1. LaRuSn, (001) film, about 10 Å thick (on the ordered crystal's own axes), with Lu for the outermost La: LDA work function 3.58 eV
2. Ca$_{3}$Au$_{4}$Sn in #166, neutral missing Ca atom (8-fold site), 32 atoms/cell: r2SCAN-L density of states within about 0.4 eV of the Fermi level 0.376 states/eV per atom
3. Ge$_{2}$Te$_{2}$S(100) surface in #36, 7.7-Å-thick slab: LDA (remark: doubtful: it includes the strain energy of another functional's geometry) surface energy 0.40 J/m²
4. YRu2Ga2C in P4/mmm, Ag substituting for Ru, 1 in 8: OFR2 density of states within about 0.4 eV of the Fermi level 0.473 states/eV per atom
5. Sn3SiO8 in P3: DD-RSH-CAM computed band gap 6.95 eV
6. LaRh$_{2}$Si$_{2}$N in #139: r²SCAN lattice constant a 4.029 Å, lattice constant c 11.72 Å, density 7.242 g/cm³, mean distance to the nearest neighbour 2.121 Å, shortest distance between two atoms 1.728 Å
7. MgSnN2 in Pna21, (100) surface, 14.8 Å film: HSE06 mean distance to the nearest neighbour 2.024 Å, distance between the film's outermost nuclei 12.81 Å, shortest distance between two atoms 1.957 Å
8. CaY$_{2}$Au$_{2}$CuIn$_{3}$ in #8, Pt replacing Au, substituted fraction x = 1/6: LDA density of states within about 0.4 eV of the Fermi level 0.494 states/eV per atom
9. Ba3SiO5 in I4/mcm, Lu substituting for Ba (8-fold site), 1 in 12: MACE-MPA-0 (machine-learned potential) substitution energy -0.74 eV
10. post-perovskite MgGeO$_{3}$ in #63, Ru replacing Ge, substituted fraction x = 1/6: HSE06 computed widest gap near the Fermi level 2.466 eV, computed gap between filled and empty levels 2.466 eV, net spin moment of the cell 2 μB [experimental value: undoped MgGeO3 (Pbca): optical gap = 5.68 eV (polycrystal, 295 K, diffuse reflectance)]
11. Ru$_{6}$Pt(0001) surface in #166, 15.4-Å-thick slab: HSE06 density of states within about 0.2 eV of the Fermi level 0.836 states/eV per atom
12. Mn$_{3}$Cr$_{5}$Co$_{4}$Ge$_{4}$ in #215: LDA (VWN) (remark: doubtful) density of states within about 0.4 eV of the Fermi level 0.684 states/eV per atom, spin polarisation near the Fermi level 47.17 %, largest spin moment on one atom 2.485 μB
13. FeBiO$_{4}$ in #109, neutral missing Bi atom, 36-atom supercell, referenced to the pure elements: r²SCAN (remark: doubtful: two programs disagree under PBEsol) defect formation energy 5.76 eV
14. Mo$_{2}$C in #162: TM density of states within about 0.4 eV of the Fermi level 0.647 states/eV per atom
15. TaNb$_{2}$Mn$_{3}$(110) surface in #123, 4.3-Å-thick slab: r²SCAN net moment 0.82 μB per atom
16. LiMoS$_{2}$ in #2: PBEsol computed widest gap near the Fermi level 1.002 eV, computed gap between filled and empty levels 1.002 eV
17. Ba$_{3}$ZrTi$_{2}$O$_{9}$ in #164, neutral F at an interstitial site, 30 atoms/cell: HSE06 computed widest gap near the Fermi level 2.374 eV, net spin moment of the cell 1 μB, largest spin moment on one atom 0.220 μB
18. ZrMo$_{2}$B$_{4}$ in #71: SevenNet-0 (machine-learned potential) volume 10.3 Å³ per atom
19. Pd$_{3}$Ag$_{4}$(100) surface in #71, 4.2-Å-thick slab: HSEsol computed band gap 0.00 eV
20. Ti$_{3}$Ni$_{4}$ in #148, Fe replacing Ni (8-fold site), substituted fraction x = 1/16: SOGGA11 density of states within about 0.4 eV of the Fermi level 0.877 states/eV per atom
21. LaTlI in #164: LDA lowest optical phonon at the zone centre (negative if imaginary) 53.36 cm⁻¹
22. USi(010) surface in #62, 7.0-Å-thick slab: LDA computed band gap 0.00 eV
23. Hf2Ta2C3 in C2/m, (001) surface, 15.9 Å film: PBEsol work function 3.91 eV
24. GaAlBN$_{3}$ in #9, neutral Al on the B site, 36-atom supercell, referenced to the pure elements: r²SCAN defect formation energy -0.96 eV
25. SrWGaO$_{5}$(110) surface in #15, 10.3-Å-thick slab: r²SCAN surface energy 0.88 J/m²
26. Rb$_{2}$OsCl$_{4}$Br$_{2}$ in #139: r²SCAN energy of formation -1.35 eV per atom
27. 2H-YCuO$_{2}$, Si replacing Cu, with 25% silicon: r²SCAN lattice constant a 3.593 Å, lattice constant c 10.89 Å, mean distance from the doped site to its 2 nearest neighbours 1.713 Å, change in volume per atom -0.331 %
28. Ni$_{2}$Si$_{3}$ in #194, neutral missing Si atom (6-fold site), Si-rich limit, 40-atom supercell: BLYP (remark: doubtful: it includes the strain energy of another functional's geometry) defect formation energy 1.18 eV
29. Ba3Al4 in Immm, (010) surface, 12.7 Å film: HISS (remark: doubtful: it includes the strain energy of another functional's geometry) surface energy 0.69 J/m²
30. La$_{3}$Ag$_{2}$Al$_{4}$ in #12: r²SCAN shortest distance between two atoms 2.688 Å
31. WMoCr in #156: HLE17 density of states within about 0.4 eV of the Fermi level 0.697 states/eV per atom
32. VNbO$_{4}$ in #51, neutral missing O atom (next to 2 Nb and 1 V), 24-atom supercell, referenced to the pure elements: HSE06 (remark: doubtful: it includes the strain energy of another functional's geometry) defect formation energy 5.47 eV